compound	symmetry	case	theory	result	experiment
calcium titanate	Pm3̄m	on the lattice of SrTiO3	PBE	bulk modulus 145 GPa	unstrained CaTiO3 (orthorhombic perovskite, Pnma): bulk modulus 170.9 GPa (single crystal, single-crystal XRD equation of state)
wurtzite cadmium telluride	P6₃mc	-	PBE0	calculated band gap 2.04 eV	CdTe (P63mc): band gap 1.47 eV (film, UV-Vis absorption)